First-principles data

| compound | symmetry | case | functional | remark | result | experiment |
|---|---|---|---|---|---|---|
| wurtzite MgO | P6_3mc | using the ZnO cell parameters | PET-MAD-S 1.6 (machine-learned potential) | - | shear modulus (VRH average) 51.84 GPa; aggregate Young's modulus Y (VRH) 136.5 GPa; C11 203.7 GPa; C12 101.3 GPa; C13 83.16 GPa; C33 179.6 GPa | unstrained MgO (Fm-3m): shear modulus = 130.8 GPa, Young's modulus = 303.4 GPa (ceramic) |
| rock-salt LiCl | Fm-3m | - | r²SCAN+rVV10 | - | VRH Poisson's ratio 0.216; longitudinal wave speed c_L in a polycrystal 5.798 km s⁻¹; transverse acoustic velocity v_T in polycrystalline form 3.490 km s⁻¹; elastic-constant Debye temperature T_D 452.7 K | Poisson's ratio = 0.217 (rock salt, 300 K, Hill average of single-crystal constants, ultrasonic pulse), longitudinal speed of sound = 5.26 km/s (298 K), transverse speed of sound = 3.052 km/s (rock salt, 295 K, Hill average of measured single-crystal constants, ultrasonic pulse), Debye temperature = 422 K (calorimetric, limit T to 0 K) |
| HfNbN2 | P-6m2 | - | PET-OMat-S (machine-learned potential) | - | lowest Γ-point phonon frequency excluding acoustic modes (imaginary reported as negative) 139.4 cm⁻¹ | - |
| NbNi3 | Pmmn | - | r²SCAN | - | a-axis length 4.217 Å; b-axis length 5.063 Å; lattice constant c 4.511 Å; density ρ 9.277 g/cc; average distance from each atom to its closest neighbor 2.503 Å | a = 4.25, b = 5.11, c = 4.54 Å (diffraction, on the paper's own axes) |
| PtNiGe | I-4m2 | -0.75% biaxial strain in the (001) plane | PBE | - | calculated band gap 0.00 eV | - |
| CaPbF4 | P4/mmm | - | PET-MAD-S 1.6 (machine-learned potential) | - | formation energy per atom -3.41 eV per atom | - |
| Hf2ZrTiO8 | Pm | - | MACE-MPA-0 (machine-learned potential) | - | V/N 11.6 Å³ per atom | - |
| InGa2AlP4 | Amm2 | -3% biaxial strain in the (100) plane, other dimensions held | PBEsol | doubtful | low-frequency dielectric constant 12.0 | - |
| CuFe2O4 | Fd-3m | - | WC | - | calculated band gap 0.00 eV | - |
| MgAl2S2Se2 | R-3m | -1.6% biaxial strain in the (0001) plane | LDA | - | V/N 21.3 Å³ per atom | - |
| Co11Pd3 | P3m1 | +1.2% (0001) biaxial strain | PBEsol | - | calculated band gap 0.00 eV | - |
| InSbSeTe2 | - | atomically thin sheet, biaxially strained in plane by +0.5% | LDA | doubtful | IP 5.64 eV | - |
| ZrSi3C2Ge2 | P3m1 | - | LDA | - | D(E) averaged from about 0.2 eV below to about 0.2 eV above E_F 0.302 states/eV per atom | - |
| ordered Mg0.5Zn0.5Cl2 | P-4m2 | - | r²SCAN+D3(BJ) | - | V/N 24.5 Å³ per atom | - |
| ordered ZnS0.75Se0.25 | P3m1 | (11-20) plane strained biaxially by +1.5%, remaining dimensions unchanged | PBEsol | - | energy relative to the unstrained structure 4.458 meV/atom; average of the two in-plane principal stresses (tension taken as positive) 2.494 GPa | - |
| Cd3Zn3S5Se | Cm | +1% (001) biaxial strain | PBEsol | - | longest Se–neighbour distance in the first coordination sphere 2.602 Å; out-of-plane strain ε_⊥ for the (001) orientation -0.958 % | - |
| double perovskite Ba2CoWO6 | - | - | PBEsol | - | a-axis length 8.021 Å; density ρ 7.895 g/cc; average distance from each atom to its closest neighbor 2.131 Å | a = 8.103 Å (diffraction) |
| PtAgCuAl | Pmmm | +3.6% [001] uniaxial strain | PBE | - | D(E) averaged from about 0.2 eV below to about 0.2 eV above E_F 0.375 states/eV per atom; energy relative to the unstrained structure 7.171 meV/atom; longitudinal stress in uniaxial tension (+) or compression (−) 4.024 GPa | - |
| ordered Ga0.75Al0.25N | Pm | -2% (001) biaxial strain | RPBE | - | CBM effective mass 0.22 m₀ | - |
| Ag3Cu3Sn2 | R3m | using the Ni3Cu3Sn2 cell parameters | PBEsol | - | D(E) averaged from about 0.2 eV below to about 0.2 eV above E_F 0.197 states/eV per atom | - |
| Bi4SeS | Pc | - | PBEsol | - | V/N 28.2 Å³ per atom | - |
| BiIn3O6 | R3 | - | BLYP | - | V/N 15.0 Å³ per atom | - |
| Al4PSb2As | Pmm2 | at 8 GPa | B3LYP | - | calculated direct gap E_g,dir 1.871 eV | - |
| PdVGeSi | Pm | - | PBEsol | - | V-site bond length averaged over the 10 nearest neighbours 2.660 Å | - |
| BaSrHfNbO6 | F-43m | - | PBE | - | D(E) averaged from about 0.2 eV below to about 0.2 eV above E_F 0.231 states/eV per atom | - |
| Li2TiWO6 | R3 | - | PBEsol | - | bulk modulus B_0 94 GPa | - |
| InAl5N6 | Cm | +2.4% biaxial strain in the (100) plane | PBEsol | - | calculated direct gap E_g,dir 2.548 eV | - |
| Ta7Co6 | R-3m | under +2.25% shear between [0001] and [11-20] | SevenNet-0 (machine-learned potential) | - | energy relative to the unstrained structure 0.457 meV/atom; shear stress σ_s 0.442 GPa | - |
| TiSiC2 | P3m1 | -1% (11-20) biaxial strain | PBEsol | doubtful: the k-points may have missed a band edge, or a crossing of bands | CBM effective mass 0.82 m₀ | - |
| Sn3GeSi2N8 | Pm | (001) plane strained biaxially by +3%, remaining dimensions unchanged | PBEsol | - | CBM effective mass 0.21 m₀ | - |
| Y3In4N7 | C2/m | - | PET-OMat-S (machine-learned potential) | - | formation energy per atom -0.63 eV per atom | - |
| trigonal Te | - | +1.6% [11-20] uniaxial strain | PET-OMat-S (machine-learned potential) | doubtful: it relaxed to a cell whose proportions differ from the given one's by over 8% | V/N 35.4 Å³ per atom | unstrained Te (P3221): volume = 33.77 Å³/atom (diffraction) |